With HSE06+D3, we obtain for B4CCl6O (space group R3m) a cell volume per atom of 23.0 Å3/atom. Measurements on B4CCl6O (R3m) find a volume of 22.69 Å³/atom (292 K, diffraction).
With DFT-PBEsol, we obtain for CaFeGe2Pd (space group I-4m2) (remark: not the ground state) a cell volume per atom of 17.3 Å3/atom.
With GFN1-xTB (tight binding), we obtain for Ga2Al4P3As3 (space group Pm) (-1% biaxial strain in the (001) plane) a cell volume per atom of 21.6 Å3/atom.
Calculations on TlSe-type InGaSe2 (space group I4/mcm) (+3.6% biaxial strain in the (001) plane) with DFT-PBEsol yield a cell volume per atom of 26.0 Å3/atom.
With DFT-PBEsol, we obtain for Cu6AlGe (space group P4/mmm) a cell volume per atom of 12.1 Å3/atom.
Calculations on PbNb2S6 (space group P-31m) with DFT-r2SCAN yield a cell volume per atom of 24.0 Å3/atom.
With DFT-PBEsol, we obtain for HgPbS2 (space group I-42d) a cell volume per atom of 25.6 Å3/atom.
Calculations on ZrTaAu8 (space group P4/m) with DFT-r2SCAN yield a cell volume per atom of 17.7 Å3/atom.
Calculations on C7Mo2Ta3V2 (space group R3m) with SevenNet-l3i5 (machine-learned potential) yield a cell volume per atom of 10.4 Å3/atom.
Calculations on baddeleyite-type TiO2 (space group P21/c) with DFT-r2SCAN yield a cell volume per atom of 9.7 Å3/atom. Experimentally, TiO2 (P21/c) has a volume of 8.68 Å³/atom (diffraction).
With DFT-PBEsol, we obtain for Au2CrPd6 (space group C2/m) (remark: not the ground state) a cell volume per atom of 14.9 Å3/atom.
With DFT-HSE06, we obtain for AlCo4Ga3 (space group R-3m) a cell volume per atom of 11.3 Å3/atom.